DFT results

Within PBEsol, La2Pt2In (P4/mbm) is found to have a single-crystal elastic constant C44 of 42.21 GPa, a Poisson's ratio from the Hill-averaged bulk and shear moduli of 0.341, a polycrystalline longitudinal sound velocity of 3.555 km/s, a polycrystalline shear wave velocity of 1.747 km/s and a Debye temperature from elastic constants of 202.9 K.
Ru₃CoMn₂Ca₃As₆ (F222, orthorhombic) was studied in MACE-MPA-0 (machine-learned potential), where its lowest zone-centre optic mode frequency (negative when imaginary) equals 54.20 cm⁻¹.
Within MGGAC, ScAuSe₂ (P3m1, trigonal) (on the lattice of AgScSe2) is found to have an electron effective mass of 0.80 m₀.
Within r²SCAN, Cs8SeSTe2 (P2/m) is found to have a volume per atom of 54 Å3/atom.
Within optB86b-vdW+SOC, Pu₄As₃P (Pm3̄m, cubic) (+1% biaxial strain in the (001) plane) is found to have a D(E) averaged from about 0.2 eV below to about 0.2 eV above E_F of 3.208 states/eV per atom, a maximum atom-resolved spin moment of 4.483 Bohr magnetons and a highest atom-resolved orbital moment m_L in absolute value of 2.937 Bohr magnetons.
NOIF₄ (I4cm, tetragonal) (at 1 GPa) was studied in DD-PBE0, where its theoretical band gap E_g equals 2.5 eV.
Al2RuCu2 (I4/mmm) (on the lattice of Al2CoCu2) was studied in MS-PBEl, where its theoretical band gap E_g equals 0.0 eV.
MgTe (I4̄m2, tetragonal) (on the lattice of MnTe) was studied in HSE06, where its theoretical band gap E_g equals 3.4 eV. In experiments on unstrained MgTe (phase not stated), the band gap is 3.6 eV.
Sc₄SSeTe₄ (Cm, monoclinic) was studied in r²SCAN+D3(BJ) (remark: doubtful), where its electron effective mass equals 0.60 m₀.
Ni₂PtRu₇ (P3m1, trigonal) was studied in PET-OMat-S (machine-learned potential), where its bulk modulus K equals 264 GPa.
Within GW (G0W0@PBEsol), Zn₂MgO₃ (I4̄m2, tetragonal) (+2% biaxial strain in the (110) plane, other dimensions held) is found to have a theoretical band gap E_g of 2.8 eV. Experiment gives Zn2MgO3 (alloy, P63mc) a band gap of 3.99 eV (film, optical transmission).
TaP (I41md) (+1.6% uniaxial strain along [110], other dimensions held) was studied in PBEsol, where its strain energy equals 5.837 meV per atom and its applied uniaxial stress (σ > 0 for tension) equals 7.402 GPa.
CuIrO₄ (Cmmm, orthorhombic) was studied in LDA (remark: doubtful: it includes the strain energy of another functional's geometry), where its E_form equals -1.1 eV/atom.
Within MACE-MPA-0 (machine-learned potential), RuSr₂O₄ (I4/mmm, tetragonal) (at 15 GPa) is found to have a volume per atom of 13 Å3/atom. Experiment gives RuSr2O4 (I4/mmm) at ambient pressure a volume of 13.55 Å³/atom (100 K, diffraction).
InAg (P4mm, tetragonal) (started as Cmm2) was studied in PET-OMAD-S (machine-learned potential), where its structural energy difference relative to the P4mm form equals 0.000 meV per atom.
Within HSE06, In₃ScC₃ (P6₃/mmc, hexagonal) is found to have a volume per atom of 15 Å3/atom.
Within r²SCAN, Pd₂Ni₂Fe₇Cu₃ (P4mm, tetragonal) is found to have a D(E) averaged from about 0.4 eV below to about 0.4 eV above E_F of 0.614 states/eV per atom, an electron spin polarization in an energy window around E_F of -56.37 % and a maximum atom-resolved spin moment of 2.970 Bohr magnetons.
C₆H₁₄Cl₄CoP₂ (P2₁/c, monoclinic) was studied in r²SCAN+rVV10, where its E_form equals -0.4 eV/atom.
Within HSEsol, CsRbCu2SSe (Amm2) is found to have a theoretical band gap E_g of 2.6 eV.
Within PBEsol, Hg3Zn5S7Se (P3m1) (remark: doubtful: the gap is so narrow that the bands may be inverted) is found to have a directional harmonic mean hole mass ⟨1/m_h*⟩⁻¹ of 0.196 m₀.
Within r²SCAN+D4, Sb₄TeSe₃Br₄ (P3m1, trigonal) is found to have an E_form of -0.5 eV/atom.
Within HSE06, CdTl₂SiS₄ (I4̄2m, tetragonal) is found to have a theoretical band gap E_g of 1.7 eV.
Within HSE06, Zn₃Cd₃S₄Se₂ (C2/m, monoclinic) (on the lattice of Cd3Sn3S4Se2) is found to have a theoretical minimum direct band gap of 1.259 eV.
Within HSE06+D3, Si2H2Cl4 (P21/c) (at 4 GPa) is found to have a volume per atom of 19 Å3/atom.